First-principles data

Q: What does DFT-PBE give for NiAgCu₂ in R3̄m (remark: doubtful: it includes the strain energy of another functional's geometry)?
A: The ΔHf is 0.15 eV/atom.

Task: estimate the SevenNet-0 (machine-learned potential) result for TiRu₂IrO₈ in P2/m.
Answer: ΔHf -1.45 eV/atom

Task: estimate the DFT-PBEsol result for Pb₇Bi₄Se₁₃ in C2/m (-0.5% uniaxial strain along [100]).
Answer: d_max from Se to its first coordination shell 3.615 angstrom and average lateral strain 0.177 %

Task: estimate the PET-MAD-S 1.6+D3(BJ) (machine-learned potential) result for Cd4TeS3 in P-43m (remark: without LO-TO splitting).
Answer: highest Γ-point phonon frequency 272 cm^-1

Task: estimate the vdW-DF-cx result for InB3N4 in P-6m2 (remark: doubtful: the gap is so narrow that the bands may be inverted).
Answer: reciprocal of the direction-averaged inverse hole effective mass 0.238 mₑ

Task: estimate the MACE-MPA-0+D3(BJ) (machine-learned potential) result for ordered HfS₀.₅Se₁.₅ in P3m1 (+1% biaxial strain in the (0001) plane).
Answer: lowest zone-centre optic mode frequency (negative when imaginary) 22.53 cm^-1

Q: What does B3LYP give for trigonal Te in P3221 (+1% uniaxial strain along [1-100])?
A: The computed electronic band gap is 0.67 eV.
In the lab, unstrained Te (P3121) shows a band gap of 0.33 eV (0 K).

Task: estimate the DFT-PBE result for TiRu₂Cu in P4/mmm.
Answer: density of states N(E) averaged over approximately EF ± 0.2 eV 1.129 states/eV per atom and Fermi-surface average of vF 3.348 10⁵ m/s

Task: estimate the LAK result for YInAlN₃ in Amm2 (remark: doubtful).
Answer: reciprocal of the direction-averaged inverse hole effective mass 0.621 mₑ

Task: estimate the rev-vdW-DF2 result for ZnPbSSe in P3m1.
Answer: unit cell dimension a 4.074 angstrom, cell length c 7.892 angstrom, mass density 5.616 g/cm^3 and average distance from each atom to its closest neighbor 2.515 angstrom

Task: estimate the DFT-HSE06 result for CuPt-ordered InGaAs2 in R3m.
Answer: computed electronic band gap 0.51 eV
In experiments on Ga0.5In0.5As (alloy, F-43m), the band gap is 0.72 eV (polycrystal, 300 K, direct, n = 5e16 to 2.5e18 cm-3, photoconductivity).

Q: What does DFT-PBE give for Ti₄NbN₅ in C2/m (+2% uniaxial strain along [100])?
A: The d_max from Nb to its first coordination shell is 2.202 angstrom and the average lateral strain is -0.554 %.

Task: estimate the PET-MAD-S 1.6+D3(BJ) (machine-learned potential) result for TlAlPAs in P3m1.
Answer: c44 23.31 GPa, Poisson's ratio (Hill) 0.308, longitudinal sound speed in the polycrystalline material 4.278 km/s, polycrystalline transverse sound velocity 2.254 km/s and ΘD (elastic) 257.2 K

Q: What does MACE-MPA-0+D3(BJ) (machine-learned potential) give for MgCdZn₂Te₄ in Pm?
A: The ΔHf is -0.47 eV/atom.

Task: estimate the RPBE result for Na2MgCd in P63/mmc.
Answer: V/N 30.5 Å³ per atom

Q: What does r2SCAN+rVV10 give for ordered Hf₀.₅Ti₀.₅S₂ in P3̄m1 (+1.2% uniaxial strain along [0001])?
A: The V/N is 21.0 Å³ per atom.

Q: What does PET-OMat-S (machine-learned potential) give for La₂TiScO₆ in P4/mmm (remark: without LO-TO splitting)?
A: The highest Γ-point phonon frequency is 707 cm^-1.

Task: estimate the RPBE result for Hf₂ZrCN₂ in C2 (Imm2 order).
Answer: density of states N(E) averaged over approximately EF ± 0.4 eV 0.248 states/eV per atom

Q: What does DFT-PBE give for ordered Ga₀.₂₅Al₀.₇₅ in C2/m (-1.5% biaxial strain in the (001) plane)?
A: The V/N is 16.9 Å³ per atom.

Q: What does DFT-r2SCAN give for B₄PN₃ in P4̄3m?
A: The average electron effective mass is 0.34 mₑ.

Task: estimate the DFT-PBEsol result for MgTiGeO₅ in Amm2 (+3% biaxial strain in the (100) plane).
Answer: elastic strain energy 20.48 meV atom⁻¹ and mean in-plane stress (negative in compression) 9.439 GPa

Q: What does CHGNet 0.3.0 (machine-learned potential) give for Ag₂PbO₂ in C2/c (-1.5% biaxial strain in the (001) plane)?
A: The V/N is 18.3 Å³ per atom.
Experimentally, unstrained Ag2PbO2 (C2/c) has a volume of 17.30 Å³/atom (diffraction).

Task: estimate the HSE06@PBE result for arsenolite (As2O3) in Fd-3m.
Answer: computed electronic band gap 5.36 eV
In experiments on As2O3 (Fd-3m), the band gap is 4.0 eV (senarmontite type).

Q: What does DFT-PBEsol give for NiTi2S2Se2 in Cm (-1% uniaxial strain along [100])?
A: The unit cell dimension a is 12.69 angstrom, the unit cell dimension b is 3.427 angstrom, the cell length c is 5.910 angstrom, the mass density is 5.462 g/cm^3, the average distance from each atom to its closest neighbor is 2.384 angstrom and the shortest S–neighbor distance in the first coordination shell is 2.281 angstrom.